Simulation summary

eitelite Na2MgC2O6
functional: r2SCAN
heat of formation: -2.04 eV atom⁻¹

orthorhombic Nb3GeN (space group Cmcm)
functional: r2SCAN
heat of formation: -0.84 eV atom⁻¹

orthorhombic MgLi2SiS4 (space group Pmn21)
functional: r2SCAN
heat of formation: -1.34 eV atom⁻¹

KMgAs (space group P4/nmm), temperature: 300
functional: Boltzmann equation in PBEsol
directionally averaged lattice thermal conductivity κl at 300 K from the phonon BTE with PBEsol force constants: 3.85 W/m-K
PBEsol Boltzmann-transport lattice thermal conductivity κl along the lowest-κ direction at 300 K: 1.61 W/m-K
lattice thermal conductivity anisotropy κ_max/κ_min at 300 K (PBEsol, BTE): 3.09
mean relative phonon linewidth at 300 K (BTE, PBEsol): 1.5 %
coherence fraction κC/κL at 300 K (PBEsol, BTE): 2 %

LiGaGe-type lithium zinc antimonide
functional: r2SCAN
pressure derivative of the highest zone-centre vibrational frequency: 5.74 cm⁻¹ per GPa
mode Grüneisen parameter of the highest-frequency zone-center phonon: 1.12
pressure slope dν/dP of the highest-wavenumber Raman band: 8.49 cm⁻¹ per GPa
lowest Grüneisen coefficient of Brillouin-zone-centre vibrations with frequencies exceeding 50 cm⁻¹: 0.54
bulk modulus K under hydrostatic loading: 51 GPa
maximum phonon frequency ω_max at the Gamma point (no NAC): 262 cm^-1

rhombohedral TaNaN2 (space group R-3m)
functional: r2SCAN
electronic contribution to the dielectric constant from r2SCAN: 7.78

tetragonal CuNaTe (space group P4/nmm)
functional: r2SCAN
heat of formation: -0.59 eV atom⁻¹

O3-ScNaO2
functional: HSE06
calculated band gap: 5.83 eV

cubic magnesium hexafluorozirconate
functional: r2SCAN
average volume per atom: 15.9 Å³ per atom

rhombohedral LuNaO2 (space group R-3m)
functional: r2SCAN
m*e along the lightest axis: 0.39 m0
heaviest principal electron mass: 0.43 m0
DOS effective mass of electrons mde: 0.39 m0
energy separation to the next conduction band at the CBM: 2.60 eV
smallest vertical gap to the next band up among states near the conduction band edge: 2.44 eV
mh* along the lightest direction: 1.39 m0

hexagonal Pt9Sc5Si7 (space group P-6)
functional: r2SCAN
average volume per atom: 15.9 Å³ per atom

beta-hafnium nitride bromide (space group R-3m)
functional: r2SCAN+D4
closest approach in energy of the top valence band to the next lower band around the VBM: 0.66 eV
mh* along the lightest direction: 0.63 m0
maximum eigenvalue of the hole effective-mass tensor: 2.05 m0
energy separation between the highest and second-highest valence bands at the VBM k-point: 0.79 eV
hole effective mass averaged in the layer plane: 2.05 m0

Ta4NiGe (space group P4/mcc)
functional: r2SCAN
heat of formation: -0.32 eV atom⁻¹

cubic zirconium monoarsenide (space group Fm-3m)
functional: PBEsol, Reuss's bound at 300 K
PBEsol Reuss bulk modulus KR at 300 K: 124 GPa

KSbS2 (space group C2/c)
functional: HSE06
calculated minimum vertical gap between the valence and conduction bands: 2.25 eV
experiment: band gap 1.67 eV (polycrystal, 300 K, database entry flagged as not calculated)

cubic AsTe (space group Fm-3m)
functional: r2SCAN+rVV10
volumetric mass density: 6.63 g/cc
ΔE vs. competing phases: 125 meV per atom
crystal binding energy relative to isolated atoms: 2.66 eV atom⁻¹
DOS at EF: 0.48 per eV per atom

orthorhombic TaCu2CsSe4 (space group Ama2)
functional: r2SCAN+rVV10
rigidity modulus: 8.5 GPa
Young's modulus E: 22.9 GPa

monoclinic rubidium tellurite (space group C2/m)
functional: HSE06
calculated minimum vertical gap between the valence and conduction bands: 4.97 eV
calculated fundamental gap including spin–orbit effects: 4.83 eV
volumetric mass density: 3.98 g/cc
ΔE vs. competing phases: 10 meV per atom

chalcopyrite SnBeAs2, gap: HSE06, wavelength: 1550, thickness: 500
functional: r2SCAN with independent particles and HSE06's gap, at 1550 nm
n at 1550 nm (for ħω < direct Eg): 3.36
birefringence at 1550 nm (if below the direct band gap): 0.160

rhombohedral InKSe2 (space group R-3m)
functional: r2SCAN
volumetric mass density: 4.73 g/cc
ΔE vs. competing phases: 56 meV per atom
crystal binding energy relative to isolated atoms: 3.13 eV atom⁻¹

cubic GaTl3F6 (space group Fm-3m)
functional: r2SCAN
volumetric mass density: 7.30 g/cc
ΔE vs. competing phases: 32 meV per atom
crystal binding energy relative to isolated atoms: 3.77 eV atom⁻¹

PaAs (space group Fm-3m)
functional: r2SCAN+rVV10
heat of formation: -1.19 eV atom⁻¹

NiHg (space group Pm-3m)
functional: r2SCAN
volumetric mass density: 14.31 g/cc
ΔE vs. competing phases: 240 meV per atom
crystal binding energy relative to isolated atoms: 2.31 eV atom⁻¹
DOS at EF: 0.58 per eV per atom
experiment: NiHg (AuCu (L1_0) type, P4/mmm): density 15.4 g/cm³ (X-ray density, X-ray diffraction)

Na2SnF6 (space group P42/mnm)
functional: HSE06
calculated minimum vertical gap between the valence and conduction bands: 7.71 eV

cubic LuKCs2Cl6 (space group Fm-3m)
functional: r2SCAN+rVV10
volumetric mass density: 3.49 g/cc
ΔE vs. competing phases: 6 meV per atom
crystal binding energy relative to isolated atoms: 4.02 eV atom⁻¹

trigonal lithium fluorosilicate (space group P321)
functional: r2SCAN+rVV10
rigidity modulus: 34 GPa
Young's modulus E: 85 GPa

cubic sodium hexafluoroantimonate(V) (space group Fm-3m), gap: HSE06, wavelength: 589, thickness: 500
functional: r2SCAN with independent particles and HSE06's gap, at long wavelengths
independent-particle refractive index in the long-wavelength limit: 1.32
independent-particle birefringence Δn in the long-wavelength limit: 0.000

double perovskite LuLiCs2Cl6
functional: HSE06
calculated minimum vertical gap between the valence and conduction bands: 6.72 eV

tetragonal yttrium oxybromide (space group P4/nmm)
functional: r2SCAN+D4
closest approach in energy of the top valence band to the next lower band around the VBM: 0.05 eV
mh* along the lightest direction: 1.04 m0
maximum eigenvalue of the hole effective-mass tensor: 2.34 m0
energy separation between the highest and second-highest valence bands at the VBM k-point: 0.11 eV
hole effective mass averaged in the layer plane: 2.34 m0

rhombohedral NaSbSe2 (space group R-3m)
functional: r2SCAN+rVV10
maximum eigenvalue of the hole effective-mass tensor: 1.76 m0
energy separation between the highest and second-highest valence bands at the VBM k-point: 1.24 eV
smallest vertical gap to the next band up among states near the conduction band edge: 1.12 eV
closest approach in energy of the top valence band to the next lower band around the VBM: 1.02 eV
max(me*, mh*) over all directions: 1.76 m0

trigonal cesium hexafluorostannate (space group P-3m1)
functional: r2SCAN+rVV10
rigidity modulus: 15 GPa
Young's modulus E: 38 GPa

K4BeBi2 (space group R-3m)
functional: Slack's formula on r2SCAN+rVV10's elastic constants
κL (Slack, 300 K): 0.3 W/m-K